Computed values

We ran r2SCAN+U on Sc7Cr8RhTe8O48 (space group P-1) and found that its maximum on-site magnetic moment is 2.41 μB, its net magnetization is 0.00 T and its energy gain of the FM state over the most stable alternative spin configuration is -7 meV per magnetic atom.
We ran r2SCAN meta-GGA on Cu3Cl4 (space group I-42m) and found that its maximum on-site magnetic moment is 0.25 μB, its net magnetization is 0.08 T, its magnitude of the spin polarization at the Fermi level is 84 % and its energy gain of the FM state over the most stable alternative spin configuration is 4 meV per magnetic atom.
We ran HSE06 hybrid DFT on perovskite YRuO3 and found that its maximum on-site magnetic moment is 0.62 μB, its net magnetization is 0.00 T and its energy gain of the FM state over the most stable alternative spin configuration is -18 meV per magnetic atom. As measured, it has an ordered moment of 0.33 μB (for Ru, 1.7 K, neutron powder diffraction).
We ran r2SCAN meta-GGA on ErFeIr (space group Imma) (remark: 4f moments left out) and found that its maximum on-site magnetic moment is 2.87 μB, its net magnetization is 0.62 T, its magnitude of the spin polarization at the Fermi level is 33 % and its energy gain of the FM state over the most stable alternative spin configuration is 9 meV per magnetic atom.
When RaRuO3 (space group Pm-3m) is calculated with r2SCAN meta-GGA, the maximum on-site magnetic moment is 1.31 μB, the net magnetization is 0.40 T, the magnitude of the spin polarization at the Fermi level is 52 % and the energy gain of the FM state over the most stable alternative spin configuration is 22 meV per magnetic atom.
When WMoO4 (space group Cmmm) is calculated with r2SCAN+U, the maximum on-site magnetic moment is 1.74 μB, the net magnetization is 0.66 T and the energy gain of the FM state over the most stable alternative spin configuration is 18 meV per magnetic atom.
When LiGdTe2 (space group R-3m) is calculated with r2SCAN+rVV10, the maximum on-site magnetic moment is 7.03 μB, the net magnetization is 0.00 T and the energy gain of the FM state over the most stable alternative spin configuration is -1 meV per magnetic atom.
We ran r2SCAN meta-GGA on TiV6W5 (space group Immm) (remark: the magnetic order is undecided) and found that its maximum on-site magnetic moment is 0.27 μB, its net magnetization is 0.06 T, its magnitude of the spin polarization at the Fermi level is 7 % and its energy gain of the FM state over the most stable alternative spin configuration is 0.0 meV per magnetic atom.
When Bi3HfGe6O18 (space group P1) is calculated with r2SCAN meta-GGA (remark: the magnetic order is undecided), the maximum on-site magnetic moment is 0.13 μB and the net magnetization is 0.03 T.
When BaGdO3 (space group R-3c) is calculated with r2SCAN+rVV10, the maximum on-site magnetic moment is 6.62 μB, the net magnetization is 0.85 T, the magnitude of the spin polarization at the Fermi level is 100 % and the energy gain of the FM state over the most stable alternative spin configuration is 65 meV per magnetic atom.
When Rh7TaSe36Cl24 (space group P1) is calculated with r2SCAN+rVV10 (remark: the magnetic order is undecided), the maximum on-site magnetic moment is 0.43 μB and the net magnetization is 0.01 T.
We ran r2SCAN+rVV10 on SrPd3P16F48 (space group F-43m) (remark: the magnetic order is undecided) and found that its maximum on-site magnetic moment is 0.24 μB and its net magnetization is 0.02 T.
When CaRhBi2 (space group P4/nmm) is calculated with r2SCAN+rVV10 (remark: the magnetic order is undecided), the maximum on-site magnetic moment is 0.33 μB, the net magnetization is 0.04 T, the magnitude of the spin polarization at the Fermi level is 12 % and the energy gain of the FM state over the most stable alternative spin configuration is 0.0 meV per magnetic atom.
We ran r2SCAN meta-GGA on Y3RuO7 (space group C2221) and found that its maximum on-site magnetic moment is 1.56 μB, its net magnetization is 0.00 T and its energy gain of the FM state over the most stable alternative spin configuration is -15 meV per magnetic atom.
We ran r2SCAN meta-GGA on YCrOSe2 (space group C2/m) (remark: the magnetic order is undecided) and found that its maximum on-site magnetic moment is 2.88 μB, its net magnetization is 0.00 T and its energy gain of the FM state over the most stable alternative spin configuration is -1 meV per magnetic atom.
We ran r2SCAN meta-GGA on Ti15VN16 (space group Im-3m) and found that its maximum on-site magnetic moment is 1.34 μB, its net magnetization is 0.00 T, its magnitude of the spin polarization at the Fermi level is 0.00 % and its energy gain of the FM state over the most stable alternative spin configuration is -16 meV per magnetic atom.